Computed values

monoclinic Ag2 Cd1 S1 Se3 Si1 (space group Pc)
functional: r2SCAN
theoretical band gap: 1.34 eV

D022 TiAl3 (101) surface
functional: r2SCAN
surface energy: 1.88 J m⁻²

MgTi4N2 (space group Cmcm), (010) surface
functional: r2SCAN
surface energy: 1.74 J m⁻²

hexagonal B2 Nd1 Rh3 (space group P6/mmm)
functional: r2SCAN with the coupling to phonons
linear specific heat coefficient γel (r2SCAN, incl. any SOC correction): 9.40 mJ/(mol K²)

triclinic Li2 Mg5 O14 Si4 (space group P-1), spin polarisation off
functional: r2SCAN+U
theoretical smallest valence-to-conduction band separation at the same k-point: 5.19 eV

monoclinic Al1 C3 Ge3 N1 (space group Pm)
functional: at 0 K, r2SCAN
largest component of the clamped Pockels tensor: 0.50 pm/V
maximum clamped n³r/ε (ε along the applied field): 0.85 pm/V
constant-strain EO figure of merit n³r in the most favorable direction: 8.6 pm/V

hexagonal Co3 Ga1 (space group P63/mmc)
functional: r2SCAN+DMFT at 600 K with a fixed double counting
remark: with mostly assumed scattering
paramagnetic-state electron thermal conductivity at 600 K from dynamical mean-field theory: 21.6 W/m·K

hexagonal Al1 Se1 (space group P63/mmc)
functional: r2SCAN
r2SCAN electronic dielectric constant: 5.90

Rb3CuO2 (space group P41212)
functional: HSE06
enthalpy of formation: -0.98 eV/atom

hexagonal Bi1 Mg14 Zn1 (space group P-6m2)
functional: r2SCAN
shear modulus: 18 GPa
elastic modulus: 48 GPa

cubic Ge1 Si7 (space group P-43m), temperature: 600, bands: hse06, doping: 19
functional: Boltzmann transport with scattering in proportion to the density of states (r2SCAN's bands fitted to HSE06's, with spin-orbit coupling)
n-type Seebeck coefficient S (10¹⁹ cm⁻³, 600 K, DOS-proportional scattering): -218 μV/K
Seebeck coefficient at 600 K and a hole concentration of 10¹⁹ cm⁻³ (scattering rate proportional to the DOS): 322 μV/K

hexagonal Al1 C1 O1 Sc1 (space group P63mc)
functional: r2SCAN's bands fitted to HSE06's (with spin-orbit coupling)
bandgap of the input band structure (HSE06 with SOC): 2.19 eV

tetragonal Fe1 Ge1 O6 Sb1 (space group P42nm)
functional: derived from displacements and Berry phases for the dielectric response (r2SCAN+U)
average frequency of the IR-active modes: 326 cm⁻¹

hexagonal Ga1 O3 Sc1 (space group P63cm)
functional: HSE06
average volume per atom: 10.9 A^3/atom

tetragonal Ga1 Ge2 Sb1 (space group I-42d)
functional: r2SCAN
mass density: 5.37 g/cm³
energy relative to competing phases: 111 meV/atom
energy of cohesion: 3.29 eV/atom
density of states at the Fermi level: 0.00 per eV per atom

BaHgO2 (space group R-3m)
functional: r2SCAN
average volume per atom: 23.8 A^3/atom
experimental value: BaHgO2 (P6322): volume 20.59 Å³/atom (diffraction)